| Crystal | Symmetry | Case | Method | Remark | Result | lab value |
|---|---|---|---|---|---|---|
| Au2C2N2OS | Pm | biaxial ε∥ = +3%, (001) plane | HSE06+D3 | - | lattice constant a 3.728 Å; lattice constant b 6.651 Å; lattice constant c 6.354 Å; density 5.227 g/cm³; mean distance to the nearest neighbour 1.447 Å; shortest distance from S to its first shell of neighbours 1.555 Å | - |
| MgSO4 | Cmcm | - | r²SCAN | - | lattice constant a 5.171 Å; lattice constant b 7.874 Å; lattice constant c 6.426 Å; density 3.055 g/cm³; mean distance to the nearest neighbour 1.558 Å | a = 5.175, b = 7.876, c = 6.495 Å (300 K, neutron powder diffraction, on the paper's own axes), density 2.93 g/cm³ |
| NbNi2 | Fmmm | - | r²SCAN | - | lattice constant a 4.467 Å; lattice constant b 4.468 Å; lattice constant c 7.812 Å; density 8.960 g/cm³; mean distance to the nearest neighbour 2.583 Å; mean distance from Nb to its 10 nearest neighbours 2.590 Å | - |
| AsBe2Li2P | P4mm | - | r²SCAN | - | lattice constant a 3.673 Å; lattice constant c 6.095 Å; density 2.783 g/cm³; mean distance to the nearest neighbour 2.374 Å | - |
| In3Rh2Sc3 | P-62m | - | r²SCAN | - | lattice constant a 7.460 Å; lattice constant c 3.270 Å; density 7.221 g/cm³; mean distance to the nearest neighbour 2.824 Å | - |
| CuLuO2 | R-3m | - | HSE06 | - | lattice constant a 3.453 Å; lattice constant c 17.19 Å; density 7.596 g/cm³; mean distance to the nearest neighbour 1.933 Å | - |
| In5NP4 | R3m | -1.5% uniaxial strain along [0001] | r²SCAN | - | lattice constant a 4.071 Å; lattice constant c 49.02 Å; density 5.040 g/cm³; mean distance to the nearest neighbour 2.432 Å; shortest distance from In to its first shell of neighbours 2.160 Å; longest distance from In to its first shell of neighbours 2.535 Å | - |
| InAl4PAs4 | R3m | +0.75% uniaxial strain along [0001] | r²SCAN | - | lattice constant a 4.037 Å; lattice constant c 50.02 Å; density 3.905 g/cm³; mean distance to the nearest neighbour 2.455 Å; shortest distance from P to its first shell of neighbours 2.387 Å; longest distance from P to its first shell of neighbours 2.443 Å | - |
| ClLuMoO4 | P-1 | biaxial ε∥ = -1%, (001) plane | r²SCAN | - | lattice constant a 5.825 Å; lattice constant b 6.401 Å; lattice constant c 6.886 Å; density 5.318 g/cm³; mean distance to the nearest neighbour 1.955 Å; shortest distance from Cl to its first shell of neighbours 2.671 Å | ClLuMoO4 (P-1): a = 5.914, c = 6.814 Å (on the paper's own axes) |
| GeRhTi | P63/mmc | - | r²SCAN | - | lattice constant a 4.327 Å; lattice constant c 5.411 Å; density 8.456 g/cm³; mean distance to the nearest neighbour 2.567 Å | - |
| Sn2ZnZr | P4/mmm | pressure: 1.5 GPa | r²SCAN | - | lattice constant a 4.474 Å; lattice constant c 4.145 Å; density 7.885 g/cm³; mean distance to the nearest neighbour 3.050 Å; mean distance from the Sn site to its 12 nearest neighbours 3.088 Å | - |
| CF2Sc2 | R-3m | biaxial ε∥ = +2.25%, (0001) plane | HSE06+D3 | - | lattice constant a 3.335 Å; lattice constant c 21.37 Å; density 3.385 g/cm³; mean distance to the nearest neighbour 2.236 Å; shortest distance from C to its first shell of neighbours 2.293 Å; longest distance from C to its first shell of neighbours 2.293 Å | - |
| galena (lead sulfide) | - | - | r2SCAN+rVV10 | - | lattice constant a 5.942 Å; density 7.576 g/cm³; mean distance to the nearest neighbour 2.971 Å; shortest distance from Pb to its first shell of neighbours 2.971 Å; longest distance from Pb to its first shell of neighbours 2.971 Å | a = 5.936 Å (galena), density 7.6 g/cm³ (galena) |
| ordered Ga0.5Al0.5P | P-4m2 | pressure: 4.5 GPa | r²SCAN | - | lattice constant a 3.806 Å; lattice constant c 5.374 Å; density 3.384 g/cm³; mean distance to the nearest neighbour 2.329 Å; shortest distance from Ga to its first shell of neighbours 2.330 Å; longest distance from Ga to its first shell of neighbours 2.330 Å | - |
| TaPt5 | C2/m | - | r²SCAN | - | lattice constant a 8.988 Å; lattice constant b 3.898 Å; lattice constant c 5.628 Å; density 20.62 g/cm³; mean distance to the nearest neighbour 2.741 Å; β of the conventional cell 109.2 ° | - |
| NbTi5C6 | P-3m1 | +3% uniaxial strain along [0001] | r²SCAN | - | lattice constant a 3.066 Å; lattice constant c 15.52 Å; density 5.315 g/cm³; mean distance to the nearest neighbour 2.185 Å; shortest distance from C to its first shell of neighbours 2.173 Å; longest distance from C to its first shell of neighbours 2.221 Å | - |
| alpha-SnS | Pnma | at 1 GPa | r²SCAN | - | lattice constant a 11.18 Å; lattice constant b 3.951 Å; lattice constant c 4.455 Å; density 5.086 g/cm³; mean distance to the nearest neighbour 2.634 Å; shortest distance from Sn to its first shell of neighbours 2.634 Å | SnS (Pnma): a = 11.4, b = 4.091, c = 4.21 Å (diffraction, on the paper's own axes); SnS (herzenbergite, Pnma) at ambient pressure: density 5.197 g/cm³ (calculated from X-ray cell) |
| BeZn3S2Se2 | Cmm2 | - | r²SCAN | - | lattice constant a 7.615 Å; lattice constant b 7.659 Å; lattice constant c 5.398 Å; density 4.506 g/cm³; mean distance to the nearest neighbour 2.254 Å; shortest distance from Be to its first shell of neighbours 2.157 Å | - |
| Ir3In2Al | P4/mmm | +2.4% biaxial strain in the (001) plane | r²SCAN | - | lattice constant a 3.090 Å; lattice constant c 10.03 Å; density 14.45 g/cm³; mean distance to the nearest neighbour 2.712 Å; shortest distance from Al to its first shell of neighbours 2.624 Å; longest distance from Al to its first shell of neighbours 2.624 Å | - |
| ordered Cd0.6Hg0.4Se | I-4m2 | - | r²SCAN | - | lattice constant a 4.356 Å; lattice constant c 30.70 Å; density 6.461 g/cm³; mean distance to the nearest neighbour 2.662 Å; shortest distance from Hg to its first shell of neighbours 2.674 Å; longest distance from Hg to its first shell of neighbours 2.677 Å | - |
| Ba4BiO10P3 | P1 | - | PBEsol | doubtful | lattice constant a 5.955 Å | - |
| AuC2N3 | Cmcm | biaxial ε∥ = -1.2%, (001) plane | HSE06+D3 | - | lattice constant a 3.508 Å; lattice constant b 6.101 Å; lattice constant c 16.67 Å; density 4.897 g/cm³; mean distance to the nearest neighbour 1.312 Å; shortest distance from Au to its first shell of neighbours 1.955 Å | - |
| ordered SrSe0.5Te0.5 | R-3m | - | r²SCAN | - | lattice constant a 4.585 Å; lattice constant c 22.55 Å; density 4.632 g/cm³; mean distance to the nearest neighbour 3.215 Å; shortest distance from Sr to another atom 3.182 Å | - |
| K2BaMo2O8 | R-3m | +2% uniaxial strain along [1-100] | r²SCAN | - | lattice constant a 6.079 Å; lattice constant c 21.33 Å; density 3.961 g/cm³; mean distance to the nearest neighbour 1.982 Å; shortest distance from K to its first shell of neighbours 2.673 Å; longest distance from K to its first shell of neighbours 3.181 Å | - |